- LiNb3O8 (space group C2/c): mTASK calculated VBM–CBM gap 4.03 eV [experiment: LiNb3O8 (P21/c): band gap = 3.76 eV (powder, diffuse reflectance)]
- Al5N2As3 (space group I-4m2): r²SCAN electron effective mass 0.35 m_e
- Pb4CdSe2Te3 (space group R3m): HSE calculated VBM–CBM gap 0.85 eV
- anhydrite (CaSO4) (space group Cmcm), +1.6% uniaxial strain along [100]: HSE calculated VBM–CBM gap 8.04 eV
- ordered WGe0.5Si0.5 (space group Fm-3m): SCAN+rVV10 volume per atom 14.2 Å^3/atom
- Ba3Br5Cl (space group Amm2): HSE06+BSE n(589 nm) with excitonic effects 2.082
- Ga5N2P2As (space group R3m): MACE-MPA-0 (machine-learned potential) volume per atom 17.7 Å^3/atom
- COS (space group R3m): r2SCAN+D3(BJ) (remark: without LO-TO splitting) ω_max(Γ) 2055 cm-1 [experiment: COS (R3m): highest zone-centre phonon = 2004 cm⁻¹ (film, 65 K, infrared transmission at normal incidence)]
- Nb3Co2Cu (space group P-3m1), under uniaxial strain of +2% in the [11-20] direction, other dimensions fixed: r²SCAN lowest q = 0 optical phonon frequency ν_opt (minus sign if imaginary) 107.6 cm-1
- ordered TiW0.25Mo0.75C (space group R3m): PET-MAD-S 1.6 (machine-learned potential) formation energy -0.53 eV/atom
- Al4AsSbBi2 (space group P2/m): HSEsol calculated VBM–CBM gap 0.00 eV
- Hf6CuAg5 (space group Cmm2): PET-MAD-S 1.6 (machine-learned potential) G_VRH 49.35 GPa, VRH-averaged elastic modulus E 129.7 GPa, ω_max(Γ) of the simulation cell 170.3 cm-1, HfCu–HfAg mixing energy (P4/nmm endmembers as reference) 13.88 meV per atom, Poisson's ratio (Voigt–Reuss–Hill average) 0.314, polycrystalline longitudinal sound velocity 3.850 km s⁻¹
- ordered In0.2Al0.8P0.2As0.8 (space group Cm): HSE volume per atom 23.4 Å^3/atom
- Ag2SnSTe2 (space group P3m1): optB88-vdW formation energy -0.16 eV/atom
- YCd2AsO6 (space group R3): HSE calculated VBM–CBM gap 3.55 eV
- Tl2In3Br3I2 (space group C2/m): HSE (remark: doubtful: it includes the strain energy of another functional's geometry) Tl5Br3I2–In5Br3I2 mixing energy (C2/m endmembers as reference) 0.394 meV per atom
- ordered Al0.5Ga1.5PN (space group I4/mmm): GAM (remark: doubtful: the cell and its end members may not have kept one structure) Ga2PN–Al2PN mixing energy (P4/mmm endmembers as reference) 21.53 meV per atom
- Ca6S5Se (space group C2/m), -1% strain applied along the [100] axis: r²SCAN total (electronic + ionic) dielectric constant 10.8
- BaAu2InS4 (space group I222): GGA-PBEsol bulk elastic modulus 45 GPa
- Hf4CuGaC2 (space group P-6m2): SCAN D(E) averaged from about 0.2 eV below to about 0.2 eV above EF 0.459 states/eV per atom
- ordered K1.5Na0.5Mo0.5W0.5O4 (space group P3m1): r²SCAN calculated smallest direct gap 5.059 eV
- K2MnCl4Br2 (space group I4/mmm), +1.2% biaxial strain in the (001) plane: HSE lowest q = 0 optical phonon frequency ν_opt (minus sign if imaginary) -30.02 cm-1
- K2CoF2Br2 (space group C2/m), +2% biaxial strain in the (001) plane, other dimensions held: HSE (remark: doubtful: two programs disagree under PBEsol) calculated VBM–CBM gap 4.69 eV
- CsMgZn3As3 (space group Pmm2): MACE-MPA-0 (machine-learned potential) (remark: without LO-TO splitting) ω_max(Γ) 278 cm-1